crystal, space group, case, theory, remark, result, measured
lithium hexafluoroarsenate(V) (LiAsF6), R-3, -, GGA-PBEsol, -, bulk modulus K 16 GPa, -
double perovskite barium zinc tungstate, -, ε_biax = +1.2% in the (110) plane, r²SCAN, without LO-TO splitting, ω_max(Γ) 801 1/cm, "unstrained Ba2ZnWO6 (Fm-3m): highest zone-centre phonon 822 cm⁻¹ (powder, Raman)"
Mg2Zn2Se3Te, Cm, -, GGA-PBEsol, -, reciprocal of the direction-averaged inverse hole effective mass 0.397 m_e, -
Ni4Sn5Ge3, P-43m, +1.6% uniaxial strain along [001], GGA-PBEsol, -, cell volume per atom 18 Å³ per atom, -
Tl2SBr3Cl3, Fmm2, -, GGA-PBEsol, -, average high-frequency dielectric constant 6.117; polarization-averaged long-wavelength refractive index 2.473, -
Co2NiSn2, R3m, -, PBEsol+DMFT, -, long-time d-shell moment in the paramagnet (maximum over sites) 0.389 Bohr magnetons; max. instantaneous d moment 1.434 Bohr magnetons; quasiparticle mass enhancement 1/Z 1.622, -
ordered Sn0.375Ge0.625, P-4m2, ε_biax = -0.75% in the (110) plane, HISS, doubtful, calculated direct band gap 0.349 eV, -
CdAlSbSe, R3m, constrained to the CdAlSbS lattice, WC, -, calculated direct band gap 0.569 eV, -
dilithium peroxide (LiO), P42/mnm, -, HSE, -, cell volume per atom 10 Å³ per atom, LiO (P63/mmc): volume 8.47 Å³/atom (diffraction)
Sc2SbTe, R-3m, -, HSE, -, cell volume per atom 25 Å³ per atom, -
BaRuAs, P4/nmm, -, r²SCAN, -, a-axis lattice constant 4.199 Å; c lattice constant 9.935 Å; ρ 5.941 g/cc; average distance from each atom to its closest neighbor 2.748 Å; minimum first-shell distance around Ru 2.439 Å; first-shell Ru bond distance (max.) 2.439 Å, -
Rb2HfIBr5, I4mm, -, LDA, doubtful: it includes the strain energy of another functional's geometry, ΔHf -1.8 eV/atom, -